Relaxed structures from a DFT study of Pt on Ge's site in GeTe (R3m)

They can include metastable forms and reference structures, such as a clean host or a free molecule. Learned potentials proposed many of the starting structures, and made any amorphous part.

A periodic cell (Ge24PtTe25, charge -1, atomic moments summing to 0.7 μB), relaxed in r2SCAN+rVV10 with forces of up to 0.24 eV/Å left:
50
Lattice="0 0 -10.8076 10.4285 6.0209 -3.6025 0 -12.0418 -3.6025" pbc="T T T"
Te 10.413 -3.455 -16.697
Ge 10.386 -1.271 -14.581
Ge 8.318 -4.874 -14.455
Te 4.109 -9.668 -12.985
Te 2.11 -6.022 -12.986
Te 4.184 -2.414 -12.997
Te 8.35 -2.392 -12.975
Te 6.26 1.22 -12.996
Te 6.205 -6.056 -12.883
Te 8.359 4.826 -12.914
Te 10.39 -6.041 -12.788
Pt 0.305 -11.863 -11.892
Ge 6.374 3.68 -10.972
Ge 4.214 -7.221 -10.946
Ge 2.035 -3.693 -10.947
Ge 6.302 -3.681 -10.87
Ge 10.411 -3.574 -10.91
Ge 4.148 -0.01 -10.941
Ge 8.285 -0.015 -10.908
Ge 10.367 3.621 -10.852
Te 2.215 -1.298 -9.493
Te 2.057 -8.4 -9.355
Te 4.201 -4.865 -9.364
Te 0.03 -4.798 -9.372
Te 8.357 -4.789 -9.355
Te 6.267 -1.182 -9.382
Te 8.285 2.383 -9.282
Ge 4.091 -2.412 -7.38
Ge 2.051 -6.033 -7.311
Ge 6.233 -6.027 -7.289
Ge 8.25 -2.416 -7.345
Ge 6.284 1.235 -7.343
Ge 2.281 1.316 -7.305
Ge 10.393 1.277 -7.267
Ge 8.287 4.784 -7.316
Te 0 -7.208 -5.792
Te 4.186 -7.232 -5.79
Te 2.106 -3.613 -5.771
Te 6.291 -3.599 -5.77
Te 4.183 -0.041 -5.755
Te 8.316 0.053 -5.759
Te 6.283 3.627 -5.752
Ge 2.065 -8.445 -3.738
Ge 4.13 -4.859 -3.701
Ge 2.107 -1.238 -3.707
Ge 6.228 -1.23 -3.709
Ge 4.083 2.354 -3.702
Ge 8.328 2.388 -3.686
Te 0.031 -2.409 -2.151
Te 2.055 1.186 -2.146

A periodic cell (Ge24PtTe25), relaxed in r2SCAN+rVV10 with forces of up to 0.21 eV/Å left:
50
Lattice="0 0 -10.8076 10.4285 6.0209 -3.6025 0 -12.0418 -3.6025" pbc="T T T"
Ge 8.293 -4.85 -14.498
Ge 10.359 -1.288 -14.5
Te 8.531 4.923 -13.081
Te 0.017 -9.648 -13.002
Te 2.088 -6.002 -12.967
Te 8.339 -2.436 -12.953
Te 6.302 1.237 -12.97
Te 6.242 -6.013 -12.947
Te 4.206 -2.399 -12.926
Ge 4.16 -0.064 -10.857
Ge 8.332 -0.028 -10.882
Ge 10.381 3.569 -10.906
Ge 4.096 -7.288 -10.847
Ge 6.263 -3.661 -10.815
Ge 2.072 -3.64 -10.829
Ge 10.399 -3.637 -10.812
Ge 6.23 3.596 -10.809
Te 0.028 -4.838 -9.35
Te 2.06 -1.165 -9.432
Te 6.276 -1.216 -9.366
Te 8.346 2.386 -9.351
Te 2.068 -8.458 -9.305
Te 4.195 -4.807 -9.326
Te 4.196 2.415 -9.324
Te 10.402 5.998 -9.337
Te 8.425 -4.882 -9.243
Ge 2.071 -6.047 -7.258
Ge 6.252 -5.997 -7.255
Ge 4.076 -2.44 -7.278
Ge 8.389 4.83 -7.284
Ge 8.319 -2.407 -7.219
Ge 2.029 1.168 -7.237
Ge 6.172 1.162 -7.248
Ge 10.391 1.229 -7.22
Te 4.22 -7.211 -5.767
Te 0.032 -7.213 -5.724
Te 2.062 -3.611 -5.744
Te 6.252 -3.583 -5.745
Te 4.143 -0.005 -5.703
Te 8.361 0.014 -5.721
Te 6.223 3.587 -5.71
Te 10.421 3.679 -5.665
Pt 0.04 -12.01 -3.797
Ge 4.338 2.497 -3.792
Ge 4.147 -4.827 -3.676
Ge 6.235 -1.21 -3.651
Ge 8.371 2.385 -3.653
Ge 2.025 -8.413 -3.644
Ge 2.053 -1.227 -3.61
Te 1.893 1.086 -1.937

A periodic cell (Ge24PtTe25, charge -4), relaxed in r2SCAN+rVV10 with forces of up to 0.13 eV/Å left:
50
Lattice="0 0 -10.8076 10.4285 6.0209 -3.6025 0 -12.0418 -3.6025" pbc="T T T"
Pt 10.382 -6.041 -15.236
Ge 10.423 -1.238 -14.713
Ge 8.196 -4.803 -14.604
Te 0.034 -9.516 -12.961
Te 2.14 -6.006 -12.867
Te 4.224 -2.421 -12.859
Te 6.298 1.214 -12.895
Te 8.269 4.774 -12.915
Te 6.265 -6.028 -12.821
Te 8.402 -2.373 -12.84
Ge 2.022 -3.624 -11.085
Ge 4.157 -0.06 -11.065
Ge 8.313 -0.039 -11.096
Ge 6.333 3.655 -11.072
Ge 4.168 -7.275 -11.044
Ge 10.411 -3.517 -10.979
Ge 10.361 3.489 -11.003
Ge 6.331 -3.641 -10.933
Te 2.203 -1.232 -9.358
Te 0.026 -4.812 -9.298
Te 4.184 -4.802 -9.266
Te 8.349 -4.769 -9.26
Te 6.296 -1.166 -9.266
Te 2.084 -8.386 -9.233
Te 4.2 2.423 -9.243
Te 8.34 2.414 -9.217
Ge 6.176 -5.971 -7.506
Ge 8.299 -2.463 -7.482
Ge 4.134 -2.393 -7.509
Ge 2.039 -6.023 -7.436
Ge 2.15 1.24 -7.383
Ge 6.214 1.224 -7.439
Ge 8.27 4.774 -7.444
Te 0.016 -7.177 -5.655
Te 4.202 -7.193 -5.691
Te 6.271 -3.597 -5.694
Te 8.36 0.004 -5.662
Te 6.279 3.624 -5.678
Te 2.146 -3.581 -5.634
Te 4.209 -0.026 -5.628
Te 0.064 0.037 -5.339
Ge 2.028 -8.416 -3.86
Ge 4.121 -4.824 -3.891
Ge 8.345 2.314 -3.905
Ge 2.159 -1.267 -3.773
Ge 6.23 -1.243 -3.832
Ge 4.057 2.343 -3.757
Ge 0.014 -4.741 -3.728
Te 0.046 -2.43 -2.055
Te 2.106 1.215 -2.059

A periodic cell (Ge24PtTe25, charge -4), relaxed in r2SCAN+rVV10 with forces of up to 0.20 eV/Å left:
50
Lattice="0 0 -10.8076 10.4285 6.0209 -3.6025 0 -12.0418 -3.6025" pbc="T T T"
Ge 8.369 -4.817 -14.642
Ge 10.402 -1.33 -14.64
Te 4.194 -2.416 -12.851
Te 2.124 -6.071 -12.825
Te 6.298 -6.06 -12.834
Te 8.391 -2.407 -12.85
Te 6.31 1.205 -12.837
Te 8.429 4.812 -12.819
Te 0.08 -9.698 -12.738
Ge 4.246 -7.289 -11.015
Ge 2.098 -3.574 -10.979
Ge 6.319 -3.645 -10.953
Ge 4.2 -0.052 -10.996
Ge 8.354 -0.036 -11.04
Ge 6.377 3.667 -11.01
Te 8.455 -4.929 -9.566
Te 2.183 -8.441 -9.281
Te 4.261 -4.825 -9.254
Te 6.292 -1.227 -9.259
Te 8.424 2.326 -9.292
Te 4.247 2.394 -9.276
Te 0.07 -4.845 -9.244
Te 2.175 -1.23 -9.238
Ge 4.099 -2.418 -7.509
Ge 8.402 -2.142 -7.529
Ge 0.064 -9.655 -7.407
Ge 2.092 -6.031 -7.404
Ge 0.056 -2.463 -7.433
Ge 6.283 1.214 -7.364
Ge 8.34 4.648 -7.435
Ge 6.135 -5.97 -7.27
Ge 2.119 1.145 -7.322
Pt 8.239 -4.529 -6.981
Te 0.079 -7.278 -5.726
Te 2.123 -3.668 -5.652
Te 0.113 -0.062 -5.699
Te 6.375 3.634 -5.66
Te 4.267 -0.035 -5.646
Te 8.385 0.018 -5.582
Te 4.13 -7.293 -5.531
Te 6.172 -3.603 -5.448
Ge 2.123 -8.406 -3.752
Ge 2.129 -1.265 -3.773
Ge 4.149 -4.876 -3.731
Ge 0.084 -4.75 -3.736
Ge 6.306 -1.165 -3.741
Ge 4.052 2.291 -3.721
Ge 8.363 2.366 -3.735
Te 0.082 -2.46 -2.095
Te 2.114 1.129 -2.069

A periodic cell (Ge24PtTe25, charge +2), relaxed in HSE06:
50
Lattice="0 0 -10.8076 10.4285 6.0209 -3.6025 0 -12.0418 -3.6025" pbc="T T T"
Ge 8.344 -4.836 -14.43
Ge 6.275 -1.223 -14.421
Ge 10.375 -1.197 -14.421
Te 0.026 -9.824 -13.184
Te 8.517 4.914 -13.115
Te 2.105 -6.072 -12.978
Te 6.316 1.233 -12.978
Te 6.286 -6.02 -12.931
Te 4.24 -2.419 -12.911
Te 8.366 -2.403 -12.915
Ge 2.036 -3.648 -10.868
Ge 6.117 -3.548 -10.878
Ge 4.155 0.015 -10.877
Ge 8.3 0.002 -10.863
Ge 4.143 -7.27 -10.83
Ge 10.389 -3.623 -10.845
Ge 6.273 3.618 -10.803
Ge 10.415 3.617 -10.827
Te 1.937 -1.092 -9.578
Te 0.014 -4.841 -9.362
Te 6.225 -1.167 -9.375
Te 2.116 -8.438 -9.299
Te 4.183 -4.769 -9.342
Te 4.221 2.434 -9.332
Te 8.36 2.428 -9.327
Te 8.522 -4.907 -9.217
Ge 6.235 -6.001 -7.28
Ge 8.292 -2.439 -7.267
Ge 10.417 1.049 -7.272
Ge 8.309 4.794 -7.287
Ge 2.081 -6.002 -7.216
Ge 4.155 -2.465 -7.216
Ge 2.091 1.204 -7.197
Ge 6.208 1.196 -7.227
Te 4.227 -7.195 -5.773
Te 6.248 -3.594 -5.759
Te 0.028 -7.163 -5.706
Te 2.105 -3.6 -5.711
Te 0.024 0.01 -5.709
Te 4.181 0.025 -5.698
Te 8.394 -0.018 -5.738
Te 6.252 3.607 -5.72
Pt 10.426 6.013 -3.937
Ge 2.095 -8.456 -3.672
Ge 4.155 -4.861 -3.658
Ge 4.221 2.432 -3.713
Ge 8.352 2.372 -3.678
Ge 2.059 -1.236 -3.643
Te 1.977 1.138 -2.111
Te 0.013 -2.216 -2.017

A periodic cell (Ge24PtTe25, charge +1, net moment 1 μB), relaxed in HSE06:
50
Lattice="0 0 -10.8076 10.4285 6.0209 -3.6025 0 -12.0418 -3.6025" pbc="T T T"
Te 8.526 -7.113 -16.713
Ge 8.345 -4.852 -14.458
Ge 10.382 -1.252 -14.498
Te 0.026 -9.661 -13.052
Te 2.108 -6.018 -12.979
Te 6.282 -6.034 -12.954
Te 8.373 -2.426 -12.965
Te 6.341 1.244 -12.995
Te 4.256 -2.42 -12.925
Ge 4.122 -7.259 -10.855
Ge 2.05 -3.615 -10.859
Ge 6.164 -3.569 -10.86
Ge 4.152 0.008 -10.88
Ge 8.334 -0.016 -10.875
Ge 10.411 3.582 -10.874
Ge 2.092 -10.833 -10.829
Ge 10.421 -3.617 -10.829
Ge 6.26 3.605 -10.827
Te 1.945 -1.074 -9.559
Te 0.033 -4.841 -9.376
Te 4.182 -4.777 -9.361
Te 6.234 -1.174 -9.385
Te 8.357 2.392 -9.366
Te 2.095 -8.443 -9.329
Te 6.238 -8.434 -9.33
Te 4.208 2.425 -9.344
Te 8.53 -4.925 -9.225
Pt 10.425 -5.981 -7.478
Ge 6.262 -5.985 -7.266
Ge 8.427 4.844 -7.312
Ge 2.085 -6.025 -7.244
Ge 4.155 -2.451 -7.229
Ge 8.34 -2.38 -7.233
Ge 6.2 1.196 -7.243
Ge 10.427 1.191 -7.244
Te 4.247 -7.2 -5.791
Te 6.261 -3.574 -5.766
Te 0.04 -7.208 -5.742
Te 2.096 -3.62 -5.74
Te 0.015 -0.025 -5.735
Te 4.175 0.009 -5.725
Te 8.384 0.017 -5.743
Ge 4.387 2.52 -3.81
Ge 4.177 -4.836 -3.664
Ge 8.39 2.404 -3.656
Ge 2.06 -8.406 -3.647
Ge 2.07 -1.225 -3.632
Ge 6.291 -1.207 -3.642
Te 0.022 -2.368 -2.136
Te 1.866 1.064 -1.983

A periodic cell (Ge24PtTe25), relaxed in HSE06:
50
Lattice="0 0 -10.8076 10.4285 6.0209 -3.6025 0 -12.0418 -3.6025" pbc="T T T"
Te 8.537 -7.092 -16.713
Ge 10.396 -1.29 -14.567
Ge 8.346 -4.86 -14.469
Te 2.106 -5.984 -12.966
Te 6.278 -6.033 -12.953
Te 8.376 -2.429 -12.993
Te 6.345 1.252 -12.994
Te 0.01 -9.519 -12.898
Te 4.261 -2.421 -12.926
Ge 4.112 -7.254 -10.861
Ge 4.149 0 -10.879
Ge 8.353 -0.033 -10.892
Ge 10.405 3.544 -10.926
Ge 2.071 -10.828 -10.841
Ge 2.043 -3.583 -10.846
Ge 6.203 -3.599 -10.832
Ge 6.25 3.604 -10.838
Te 1.933 -1.036 -9.553
Te 4.182 -4.782 -9.362
Te 6.247 -1.179 -9.384
Te 8.356 2.379 -9.388
Te 2.084 -8.43 -9.336
Te 6.237 -8.427 -9.33
Te 0.039 -4.781 -9.341
Te 4.204 2.423 -9.345
Te 8.56 -4.96 -9.205
Pt 10.421 -5.939 -7.432
Ge 2.071 -6.043 -7.264
Ge 6.266 -5.991 -7.256
Ge 10.422 1.194 -7.295
Ge 8.469 4.825 -7.316
Ge 0.011 -9.676 -7.229
Ge 4.145 -2.449 -7.233
Ge 8.358 -2.364 -7.203
Ge 6.193 1.193 -7.248
Te 0.041 -7.252 -5.767
Te 4.236 -7.21 -5.799
Te 2.084 -3.623 -5.751
Te 6.258 -3.567 -5.763
Te 0.009 -0.029 -5.749
Te 4.165 0.009 -5.74
Te 8.362 0.032 -5.746
Ge 4.409 2.526 -3.825
Ge 4.183 -4.833 -3.656
Ge 6.303 -1.199 -3.655
Ge 2.025 -8.389 -3.599
Ge 2.063 -1.238 -3.62
Ge 8.41 2.429 -3.64
Te 0.021 -2.48 -2.213
Te 1.833 1.029 -1.927

A periodic cell (Ge24PtTe25, charge -1, net moment 1 μB), relaxed in HSE06:
50
Lattice="0 0 -10.8076 10.4285 6.0209 -3.6025 0 -12.0418 -3.6025" pbc="T T T"
Te 8.529 -7.116 -16.702
Ge 10.391 -1.304 -14.572
Ge 8.307 -4.855 -14.508
Te 2.1 -5.985 -12.968
Te 6.258 -6.018 -12.966
Te 8.355 -2.435 -13.002
Te 6.307 1.241 -12.991
Te 0.023 -9.586 -12.947
Te 4.217 -2.405 -12.945
Ge 4.12 -7.262 -10.861
Ge 8.357 -0.029 -10.881
Ge 6.252 3.604 -10.853
Ge 10.384 3.559 -10.931
Ge 6.31 -3.677 -10.811
Ge 2.088 -3.595 -10.82
Ge 4.167 -0.05 -10.846
Te 2.073 -8.439 -9.358
Te 0.037 -4.811 -9.358
Te 4.204 -4.82 -9.356
Te 6.288 -1.215 -9.372
Te 2.054 -1.137 -9.435
Te 4.194 2.417 -9.36
Te 8.352 2.386 -9.378
Te 10.413 5.999 -9.37
Te 8.466 -4.888 -9.259
Ge 2.07 -6.027 -7.276
Ge 4.086 -2.414 -7.325
Ge 2.056 1.187 -7.256
Ge 6.197 1.177 -7.261
Ge 10.411 1.25 -7.254
Ge 8.434 4.846 -7.282
Ge 0.004 -9.675 -7.228
Ge 6.274 -6.007 -7.24
Ge 8.356 -2.39 -7.21
Te 0.031 -7.229 -5.761
Te 4.223 -7.216 -5.79
Te 2.071 -3.607 -5.784
Te 6.256 -3.574 -5.774
Te 4.156 -0.007 -5.759
Te 8.352 0.032 -5.754
Te 6.232 3.595 -5.723
Ge 4.35 2.503 -3.789
Pt 0.043 -11.977 -3.734
Ge 4.169 -4.81 -3.663
Ge 6.268 -1.219 -3.669
Ge 2.031 -8.399 -3.614
Ge 2.067 -1.216 -3.618
Ge 8.381 2.422 -3.632
Te 0.012 -2.395 -2.137
Te 1.834 1.042 -1.922

A periodic cell (Ge24PtTe25, charge -2), relaxed in HSE06:
50
Lattice="0 0 -10.8076 10.4285 6.0209 -3.6025 0 -12.0418 -3.6025" pbc="T T T"
Te 8.268 -7.266 -16.509
Ge 8.402 -4.938 -14.53
Ge 10.373 -1.213 -14.488
Te 0.02 -9.393 -13.013
Te 2.136 -6.007 -12.998
Te 4.195 -2.391 -12.994
Te 6.279 1.23 -12.977
Te 6.265 -6.035 -12.904
Te 8.372 -2.353 -12.945
Ge 2.034 -3.634 -10.954
Ge 4.169 -7.266 -10.888
Ge 6.285 -3.685 -10.852
Ge 10.375 -3.597 -10.881
Ge 4.192 0.006 -10.926
Ge 8.302 -0.046 -10.944
Ge 6.256 3.611 -10.85
Ge 10.355 3.729 -10.933
Te 4.211 -4.827 -9.355
Te 2.313 -1.312 -9.414
Te 6.295 -1.167 -9.394
Te 2.091 -8.388 -9.322
Te 8.354 -4.784 -9.349
Te 0.059 -4.735 -9.346
Te 4.161 2.402 -9.326
Te 8.333 2.424 -9.301
Te 0.012 -12.033 -9.222
Pt 0.132 0.066 -8.913
Ge 2.077 -6.077 -7.317
Ge 6.207 -6.002 -7.276
Ge 4.138 -2.452 -7.282
Ge 8.299 -2.444 -7.349
Ge 1.944 1.122 -7.305
Ge 6.223 1.223 -7.29
Ge 10.378 1.265 -7.252
Ge 8.262 4.769 -7.347
Te 0.025 -7.213 -5.787
Te 4.203 -7.219 -5.771
Te 8.351 0.042 -5.752
Te 2.148 -3.612 -5.74
Te 6.357 -3.602 -5.742
Te 4.207 -0.015 -5.721
Te 6.292 3.631 -5.74
Ge 2.099 -8.418 -3.718
Ge 4.111 -4.83 -3.742
Ge 2.073 -1.258 -3.678
Ge 6.205 -1.184 -3.716
Ge 4.058 2.343 -3.734
Ge 8.336 2.358 -3.674
Te 2.071 1.197 -2.168
Te 0.034 -2.415 -2.147

A periodic cell (Ge24PtTe25, charge -3, net moment 1 μB), relaxed in HSE06:
50
Lattice="0 0 -10.8076 10.4285 6.0209 -3.6025 0 -12.0418 -3.6025" pbc="T T T"
Ge 8.608 -5.021 -14.568
Ge 10.374 -1.198 -14.454
Te 0.033 -9.359 -13.074
Te 2.136 -6.013 -13.027
Te 4.206 -2.413 -12.983
Te 6.266 1.22 -12.98
Te 8.372 -2.359 -12.935
Te 8.248 4.763 -12.888
Te 6.23 -6.083 -12.841
Ge 4.272 -7.232 -10.962
Ge 2.013 -3.641 -10.975
Ge 8.287 -0.055 -10.981
Ge 4.213 -0.009 -10.999
Ge 10.385 3.943 -10.966
Ge 10.408 -3.565 -10.887
Ge 6.296 -3.709 -10.847
Ge 6.232 3.599 -10.815
Te 2.341 -1.315 -9.473
Te 4.206 -4.842 -9.353
Te 6.289 -1.165 -9.422
Te 2.049 -8.418 -9.296
Te 8.332 -4.788 -9.312
Te 0.049 -4.723 -9.346
Te 4.075 2.352 -9.296
Te 8.274 2.417 -9.238
Te 10.333 5.966 -9.006
Pt 0.203 0.116 -8.806
Ge 8.281 -2.458 -7.373
Ge 6.303 1.294 -7.362
Ge 2.058 -6.089 -7.335
Ge 6.184 -6.013 -7.326
Ge 1.997 1.153 -7.339
Ge 8.306 4.796 -7.342
Ge 4.149 -2.459 -7.248
Ge 10.365 1.285 -7.245
Te 0.012 -7.194 -5.777
Te 4.189 -7.225 -5.775
Te 8.336 0.044 -5.751
Te 2.142 -3.611 -5.729
Te 6.363 -3.617 -5.743
Te 4.161 -0.038 -5.693
Te 6.233 3.598 -5.67
Ge 2.1 -8.391 -3.794
Ge 4.098 -4.838 -3.778
Ge 4.061 2.344 -3.77
Ge 2.117 -1.246 -3.683
Ge 6.186 -1.194 -3.733
Ge 8.314 2.342 -3.724
Te 0.019 -2.432 -2.109
Te 2.066 1.193 -2.143

A periodic cell (Ge24PtTe25, charge -4), relaxed in HSE06:
50
Lattice="0 0 -10.8076 10.4285 6.0209 -3.6025 0 -12.0418 -3.6025" pbc="T T T"
Ge 8.751 -5.069 -14.568
Ge 10.365 -1.195 -14.449
Te 0.062 -9.321 -13.091
Te 4.101 -9.673 -12.95
Te 2.148 -6.017 -13.021
Te 4.208 -2.424 -12.964
Te 6.267 1.225 -12.957
Te 8.368 -2.372 -12.916
Te 8.225 4.749 -12.905
Te 6.226 -6.1 -12.804
Ge 4.232 -0.017 -11.055
Ge 4.308 -7.198 -11.046
Ge 1.995 -3.649 -10.983
Ge 8.282 -0.065 -11.01
Ge 6.225 3.594 -10.967
Ge 10.412 4.09 -10.965
Ge 6.286 -3.743 -10.854
Ge 10.424 -3.561 -10.903
Te 2.387 -1.306 -9.49
Te 6.291 -1.152 -9.416
Te 4.185 -4.857 -9.344
Te 8.28 -4.803 -9.268
Te 0.046 -4.716 -9.322
Te 2.012 -8.448 -9.239
Te 8.257 2.42 -9.199
Te 10.246 5.915 -8.853
Pt 0.335 0.193 -8.686
Ge 2.007 -6.091 -7.375
Ge 6.19 -6.066 -7.381
Ge 8.267 -2.471 -7.381
Ge 2.154 1.243 -7.447
Ge 6.35 1.308 -7.443
Ge 10.33 1.295 -7.253
Ge 8.286 4.784 -7.301
Ge 4.148 -2.471 -7.244
Te 0.005 -7.184 -5.758
Te 4.192 -7.226 -5.752
Te 2.13 -3.607 -5.71
Te 6.367 -3.622 -5.719
Te 8.317 0.031 -5.745
Te 10.41 3.552 -5.667
Te 4.119 -0.054 -5.638
Te 6.167 3.559 -5.588
Ge 2.102 -8.371 -3.85
Ge 4.086 -4.838 -3.808
Ge 6.158 -1.237 -3.773
Ge 4.044 2.334 -3.753
Ge 8.271 2.372 -3.779
Ge 2.131 -1.234 -3.7
Te 2.047 1.182 -2.09

A periodic cell (Ge24PtTe25, net moment 2 μB), relaxed in HSE06 with forces of up to 0.11 eV/Å left:
50
Lattice="0 0 -10.8076 10.4285 6.0209 -3.6025 0 -12.0418 -3.6025" pbc="T T T"
Ge 8.314 -4.856 -14.474
Ge 10.386 -1.25 -14.49
Te 0.029 -9.72 -13.072
Te 8.497 4.901 -13.094
Te 2.099 -6.029 -12.968
Te 6.254 -6.025 -12.951
Te 8.348 -2.425 -12.964
Te 6.298 1.227 -12.981
Te 4.212 -2.411 -12.931
Ge 4.157 -0.029 -10.853
Ge 8.337 -0.009 -10.858
Ge 10.38 3.6 -10.872
Ge 4.135 -7.27 -10.846
Ge 2.082 -3.614 -10.835
Ge 6.266 -3.637 -10.806
Ge 10.424 -3.612 -10.834
Ge 6.258 3.608 -10.84
Te 2.025 -1.14 -9.47
Te 0.022 -4.85 -9.375
Te 6.263 -1.194 -9.364
Te 2.08 -8.443 -9.34
Te 8.46 -4.868 -9.278
Te 4.192 -4.815 -9.344
Te 4.194 2.421 -9.35
Te 8.342 2.403 -9.346
Te 10.416 6.007 -9.344
Ge 4.115 -2.432 -7.288
Ge 8.402 4.847 -7.272
Ge 2.07 -6.011 -7.242
Ge 6.262 -6.011 -7.238
Ge 8.346 -2.42 -7.233
Ge 2.074 1.196 -7.237
Ge 6.205 1.192 -7.242
Ge 10.417 1.222 -7.204
Te 4.215 -7.207 -5.777
Te 2.076 -3.602 -5.762
Te 6.244 -3.581 -5.771
Te 0.02 -7.192 -5.728
Te 4.158 -0.004 -5.741
Te 8.363 0.009 -5.742
Te 6.231 3.597 -5.713
Ge 4.301 2.478 -3.755
Ge 2.056 -8.435 -3.65
Ge 4.16 -4.822 -3.655
Ge 2.088 -1.216 -3.632
Ge 6.258 -1.227 -3.64
Ge 8.354 2.4 -3.638
Te 0.018 -2.282 -2.07
Te 1.877 1.077 -2.008
Pt 0.02 0.011 -0.192

A periodic cell (Ge24PtTe25), relaxed in HSE06:
50
Lattice="0 0 -10.8076 10.4285 6.0209 -3.6025 0 -12.0418 -3.6025" pbc="T T T"
Ge 8.303 -4.834 -14.5
Ge 10.378 -1.277 -14.499
Te 8.547 4.932 -13.084
Te 0.027 -9.656 -13.021
Te 2.087 -6.005 -12.981
Te 6.241 -6.015 -12.973
Te 8.341 -2.434 -12.968
Te 6.318 1.246 -12.994
Te 4.201 -2.395 -12.943
Ge 8.348 -0.021 -10.874
Ge 10.396 3.58 -10.898
Ge 4.103 -7.281 -10.848
Ge 6.274 -3.657 -10.827
Ge 2.101 -3.622 -10.816
Ge 10.411 -3.642 -10.803
Ge 4.173 -0.055 -10.846
Ge 6.235 3.595 -10.819
Te 0.037 -4.836 -9.362
Te 2.079 -1.171 -9.423
Te 6.275 -1.215 -9.378
Te 8.343 2.386 -9.37
Te 10.404 6.003 -9.357
Te 2.071 -8.448 -9.332
Te 8.407 -4.877 -9.298
Te 4.194 -4.819 -9.343
Te 4.191 2.416 -9.339
Ge 2.086 -6.035 -7.258
Ge 4.087 -2.423 -7.292
Ge 8.403 4.846 -7.303
Ge 6.294 -5.982 -7.247
Ge 8.346 -2.396 -7.213
Ge 2.059 1.186 -7.234
Ge 6.178 1.168 -7.244
Ge 10.402 1.235 -7.226
Te 4.24 -7.2 -5.788
Te 2.065 -3.607 -5.762
Te 6.261 -3.576 -5.76
Te 0.029 -7.212 -5.738
Te 4.15 -0.008 -5.73
Te 8.356 0.016 -5.741
Te 6.22 3.588 -5.722
Te 10.411 3.688 -5.699
Ge 4.392 2.531 -3.795
Ge 4.159 -4.809 -3.668
Ge 6.249 -1.202 -3.656
Ge 2.041 -8.406 -3.639
Ge 2.054 -1.211 -3.598
Ge 8.399 2.415 -3.645
Te 1.824 1.05 -1.895
Pt 0.042 0.022 -0.159

A periodic cell (Ge24PtTe25, charge +2), relaxed in DD-RSH-CAM:
50
Lattice="0 0 -10.8076 10.4285 6.0209 -3.6025 0 -12.0418 -3.6025" pbc="T T T"
Ge 8.343 -4.839 -14.45
Ge 10.37 -1.196 -14.438
Te 0.027 -9.821 -13.164
Te 8.503 4.906 -13.075
Te 2.106 -6.067 -12.965
Te 6.315 1.233 -12.964
Te 6.285 -6.02 -12.919
Te 4.237 -2.413 -12.899
Te 8.366 -2.407 -12.903
Ge 2.037 -3.647 -10.878
Ge 6.135 -3.556 -10.89
Ge 10.388 -3.623 -10.86
Ge 4.152 0.01 -10.892
Ge 8.302 -0.002 -10.882
Ge 4.146 -7.271 -10.849
Ge 6.274 3.619 -10.817
Ge 10.412 3.619 -10.847
Te 1.941 -1.093 -9.559
Te 6.23 -1.169 -9.362
Te 2.118 -8.439 -9.289
Te 0.015 -4.841 -9.347
Te 4.195 -4.773 -9.326
Te 4.22 2.434 -9.313
Te 8.36 2.427 -9.315
Te 8.51 -4.9 -9.206
Ge 6.239 -6.003 -7.292
Ge 8.293 -2.439 -7.276
Ge 10.42 1.068 -7.285
Ge 8.311 4.795 -7.306
Ge 2.08 -6.005 -7.231
Ge 4.153 -2.469 -7.233
Ge 2.085 1.201 -7.213
Ge 6.208 1.2 -7.247
Te 4.228 -7.196 -5.76
Te 0.031 -7.17 -5.694
Te 2.102 -3.598 -5.699
Te 6.248 -3.593 -5.744
Te 0.022 0.009 -5.697
Te 4.182 0.028 -5.687
Te 8.396 -0.005 -5.723
Te 6.26 3.611 -5.71
Pt 10.418 6.009 -3.915
Ge 2.09 -8.456 -3.687
Ge 4.153 -4.857 -3.677
Ge 2.058 -1.238 -3.657
Ge 4.206 2.424 -3.736
Ge 8.353 2.377 -3.69
Ge 6.272 -1.223 -3.628
Te 1.99 1.146 -2.11
Te 0.013 -2.229 -2.005

A periodic cell (Ge24PtTe25, charge +1, net moment 1 μB), relaxed in DD-RSH-CAM:
50
Lattice="0 0 -10.8076 10.4285 6.0209 -3.6025 0 -12.0418 -3.6025" pbc="T T T"
Te 8.522 -7.117 -16.686
Ge 8.344 -4.853 -14.476
Ge 10.378 -1.257 -14.516
Te 0.026 -9.663 -13.033
Te 2.11 -6.018 -12.967
Te 8.372 -2.429 -12.951
Te 6.333 1.242 -12.98
Te 6.28 -6.032 -12.939
Te 4.253 -2.416 -12.912
Ge 4.127 -7.26 -10.871
Ge 2.052 -3.615 -10.87
Ge 6.182 -3.576 -10.873
Ge 4.149 0.001 -10.892
Ge 8.333 -0.015 -10.894
Ge 10.412 3.582 -10.892
Ge 10.415 -3.614 -10.845
Ge 6.263 3.608 -10.842
Te 1.955 -1.081 -9.533
Te 0.035 -4.843 -9.361
Te 6.239 -1.174 -9.372
Te 8.357 2.395 -9.352
Te 2.099 -8.443 -9.314
Te 6.247 -8.428 -9.318
Te 4.193 -4.779 -9.346
Te 4.209 2.426 -9.328
Te 8.512 -4.912 -9.218
Pt 10.427 -5.987 -7.469
Ge 2.086 -6.025 -7.257
Ge 6.261 -5.986 -7.28
Ge 6.202 1.199 -7.262
Ge 8.421 4.847 -7.333
Ge 4.152 -2.451 -7.248
Ge 8.336 -2.386 -7.247
Ge 2.091 1.207 -7.244
Te 4.243 -7.202 -5.776
Te 6.26 -3.575 -5.751
Te 0.041 -7.205 -5.728
Te 2.095 -3.616 -5.726
Te 0.019 -0.021 -5.724
Te 4.177 0.012 -5.711
Te 8.386 0.022 -5.729
Ge 4.359 2.506 -3.824
Ge 2.057 -8.411 -3.662
Ge 0.001 -4.824 -3.653
Ge 4.176 -4.835 -3.684
Ge 6.286 -1.207 -3.655
Ge 8.386 2.402 -3.669
Ge 2.074 -1.225 -3.648
Te 0.023 -2.365 -2.117
Te 1.881 1.076 -1.982
